Computed values

crystal	space group	case	measured	functional	remark	result
tetragonal intermetallic TiAu2	I4/mmm, No. 139	(101) surface, 6.3 Å thick film	-	HSE	-	density of states within about 0.2 eV of the Fermi level 0.479 states/eV per atom; spin polarisation near the Fermi level 22.12 %; largest spin moment on one atom 1.017 μB
tetragonal intermetallic Zr2NbAg	P4/mmm, No. 123	(110) surface, 4.8 Å thick film	-	r²SCAN	-	surface energy 1.6 J/m2
BaAl2Ti2O8	P-3	neutral Ti-on-Al antisite, 26-atom cell	-	r²SCAN	-	mean outward shift of the defect site's first shell of neighbours 0.087 Å; largest shift of a host atom 0.169 Å
trigonal intermetallic HfNiAuAl	P-3m1, No. 164	(10-10) surface, 7.3 Å thick film	-	HSE	-	work function 4.0 eV
monoclinic Ta3Nb5N12 (tantalum niobium nitride)	Pm, No. 6	-	-	HSE	-	calculated band gap 0.0 eV
Sc5HfCu4	P4/mmm	Zr substituting for Hf, 1 in 4	-	GGA-PBEsol	-	substitution energy -0.1 eV
ScRh3	Pm-3m	(311) surface, 5.8 Å film	-	GGA-PBEsol	-	work function 4.1 eV
tetragonal intermetallic LaAu2ZnAl	I-4m2, No. 119	-	-	PET-OMAD-S (machine-learned potential)	-	volume 20 Å³/atom
Ba3Mg3Au6Zn2Cd	C2	-	-	SG4	doubtful: it includes the strain energy of another functional's geometry	energy of mixing from BaMgAu2Zn and BaMgAu2Cd in the C2 structure 4.609 meV/atom
tetragonal SrAuP (strontium gold phosphide)	I-4m2, No. 119	-	-	GGA-PBEsol	-	bulk modulus 75 GPa
monoclinic FeTeO3F	P2_1/c, No. 14	neutral O-site vacancy (site 3 of 3), supercell size: 48 atoms	-	HSE12	not the ground state	calculated gap between filled and empty levels 1.424 eV; net spin moment of the cell 38 μB; largest spin moment on one atom 4.247 μB
monoclinic tin dioxide (SnO2)	C2/m, No. 12	-	SnO2 (P42/mnm): volume 11.92 Å³/atom (diffraction)	GGA-PBEsol	-	volume 13 Å³/atom
hexagonal intermetallic SrPt3Al2	P6/mmm, No. 191	Sn atom occupying an Al lattice site, substitution level 1/12	-	mBEEF	-	density of states within about 0.4 eV of the Fermi level 0.285 states/eV per atom
orthorhombic intermetallic CaCuBi	Pnma, No. 62	(010) surface, 11.5 Å thick film	-	PBEsol+D3(BJ)	-	ionization potential 3.2 eV
CaScNi2Al4	Amm2	Cd substituting for Ca, 1 in 4	-	r²SCAN	-	density of states within about 0.4 eV of the Fermi level 0.442 states/eV per atom
tetragonal cadmium ferrite (CdFe2O4)	I4_1/amd, No. 141	neutral Cd-site vacancy, supercell size: 28 atoms	-	TPSS	doubtful: the run may have ended in a false, metastable or unconverged electronic or spin state	net spin moment of the cell 0.000 μB; largest spin moment on one atom 1.375 μB